Calculated properties

PW91 predicts that VCoSi in Pnma (+3% biaxial strain in the (001) plane) has a calculated energy gap of 0.0 eV.
DFT (PBE) gives GeSc2Te4 in I-4m2 a calculated energy gap of 0.2 eV.
HSE06@PBE gives YSi2TaO8 in I-4m2 a calculated energy gap of 5.5 eV.
DFT (PBE) gives Zn₄InGaO₇ in P6₃/mmc ((0001) plane strained biaxially by -1.2%) a calculated energy gap of 0.9 eV. In the lab, Zn4InGaO7 (amorphous) shows an optical gap of 2.85 eV (298 K, nominal target composition, film Zn content differs, Tauc plot).
GW (G0W0 from PBE) predicts that ScAlO3 in R3c (on the lattice of GaAlO3) has a calculated energy gap of 7.6 eV.
BLYP predicts that Hf3Al3C5 in P63/mmc has a calculated energy gap of 0.0 eV.
DFT (r2SCAN) gives Mo2WO9 in P-3m1 a calculated energy gap of 0.4 eV.
DFT (PBE) predicts that Zn₂HgTe₃ in I4̄m2 has a calculated energy gap of 0.5 eV.
PBE+D3 gives KO4I in F-43m (on the lattice of RbO4I) a calculated energy gap of 2.2 eV.
hybrid DFT (HSE06) gives a free-standing 2D crystal of ZrSnO₄ a calculated energy gap of 4.4 eV.
DFT (PBEsol) predicts that rutile TiO2 in P42/mnm (+1.5% shear strain between [100] and [001]) has a calculated energy gap of 1.8 eV. Measurements on unstrained TiO2 (rutile, P42/mnm) find a band gap of 3.03 eV (bulk).
revPBE gives CuZr in Cm ((010) plane strained biaxially by -1.5%) a calculated energy gap of 0.0 eV.
DFT (PBE) predicts that GaAlN2 in P3m1 (-1.6% biaxial strain in the (10-10) plane) has a calculated energy gap of 2.7 eV.
hybrid DFT (HSE06) gives InAlPAs in P3m1 a calculated energy gap of 1.6 eV.
PBE0 gives InGa₃Te₄ in P3m1 a calculated energy gap of 1.5 eV.
PBE+D4 predicts that BiIn₂SbTe₆ in R3m ((001) plane strained biaxially by +1%) (remark: doubtful: the gap is so narrow that the bands may be crossed or inverted) has a calculated energy gap of 0.1 eV.
hybrid DFT (HSE06) gives YScIn₂N₄ in Pmm2 (uniaxially strained by -0.8% along [100]) a calculated energy gap of 2.4 eV.
r2SCAN+rVV10 predicts that MoPF in P-6m2 has a calculated energy gap of 0.0 eV.
HSE06@PBE predicts that In3AlP3As in P1 has a calculated energy gap of 1.7 eV.
DFT (r2SCAN) predicts that InPS4 in I-4 (+3% uniaxial strain along [001], other dimensions held) has a calculated energy gap of 2.9 eV. When unstrained InPS4 (I-4) is measured, the band gap is 3.44 eV.
WC predicts that In₃NAs₂ in Imm2 has a calculated energy gap of 0.0 eV.
DFT (r2SCAN) gives Ga₃SbS₄ in I4/mmm ((001) plane strained biaxially by -3%) a calculated energy gap of 0.0 eV.
HSEsol predicts that wolframite-type ScNbO₄ ((001) plane strained biaxially by +2%) has a calculated energy gap of 5.0 eV. In the lab, unstrained ScNbO4 (monoclinic wolframite-type, P2/c) shows a band gap of 4.8 eV (powder, UV-vis diffuse reflectance).
DFT (LDA) predicts that PbSnSSe in Amm2 (uniaxially strained by -2% along [100]) has a calculated energy gap of 0.4 eV.
DFT (r2SCAN) gives Ag₃In₂Sn in P4/mmm (uniaxially strained by +2.25% along [100], zero transverse strain) a calculated energy gap of 0.0 eV.
DFT (PBE) gives YSc₂Al₂N₅ in R3m (+1.5% biaxial strain parallel to (101̄0), zero out-of-plane strain) a calculated energy gap of 0.3 eV.
DFT (LDA) gives Zn₃Bi₂ in Pn3̄m (using the Zn₃Sb₂ cell parameters) a calculated energy gap of 0.0 eV.
DFT (r2SCAN) predicts that HfZr₂TiO₈ in I4̄2m (uniaxially strained by +1.5% along [110]) has a calculated energy gap of 3.8 eV.
DFT (PBE) predicts that Au2HgSn in P-6m2 (at 2 GPa) has a calculated energy gap of 0.0 eV.
WC gives MnFeNi6 in P4/mmm (at 2.5 GPa) a calculated energy gap of 0.0 eV.
PBE+D3(BJ) gives Pt3S2Se4 in P3m1 (+1.5% biaxial strain in the (0001) plane) a calculated energy gap of 0.0 eV.
HSE06@PBE predicts that orthorhombic PbCl₂ (uniaxially strained by +1.6% along [100]) has a calculated energy gap of 4.8 eV. As measured, unstrained PbCl2 (orthorhombic, Pnma) has a band gap of 4.86 eV (5 K, from n=1 and n=2 excitons, assumed hydrogenic, exciton series).